| formula | symmetry | system | theory | remark | result | experiment |
|---|---|---|---|---|---|---|
| CaVGeO$_5$ | C2/c | - | PBE+U | - | highest spin moment of any atom 1.020 μB | - |
| Sr2FeTeO6 | I4/m | - | PBEsol | - | highest spin moment of any atom 3.435 μB | - |
| Cd3Mn3B4O12 | R3 | - | r²SCAN | - | highest spin moment of any atom 4.520 μB | - |
| CdMnCl$_4$ | - | two-dimensional (2D) nanosheet, isotropic in-plane strain of +1.2% | PW91 | - | highest spin moment of any atom 4.664 μB; E(ε) − E(0) 1.524 meV/atom; average in-plane stress (tensile positive) 0.479 N/m | - |
| YCoFeO$_4$ | P$\bar{1}$ | - | r²SCAN | - | highest spin moment of any atom 4.000 μB | - |
| Ba$_3$CoMnO$_6$ | R$\bar{3}$c | - | r²SCAN | - | highest spin moment of any atom 3.960 μB | - |
| BaNi$_2$P$_2$O$_8$ | R$\bar{3}$ | - | PBE+U | - | highest spin moment of any atom 1.800 μB | ordered moment = 2 μB (for Ni, 4.2 K, neutron diffraction) |
| cubic perovskite CsMnF$_3$ | - | - | LDA+U | - | highest spin moment of any atom 4.661 μB | ordered moment = 4.77 μB (for Mn, 10 K, neutron powder diffraction) |
| LuTiCo$_{11}$ | Imm2 | - | PBE | - | highest spin moment of any atom 1.640 μB | - |
| ilmenite-type MnNiO3 | R-3 | +1.6% biaxial strain in the (0001) plane | r²SCAN | - | highest spin moment of any atom 2.766 μB | unstrained MnNiO3 (R-3): ordered moment = 2.2 μB (for Mn, neutron diffraction) |
| calcite-type NiCO$_3$ | - | - | PBEsol | not the ground state | highest spin moment of any atom 1.586 μB | ordered moment = 1.9 μB (for Ni, at 4.5 K, by neutron diffraction, on a powder) |
| LiCaCrF6 | P-31c | - | PBEsol+U | - | highest spin moment of any atom 2.769 μB | - |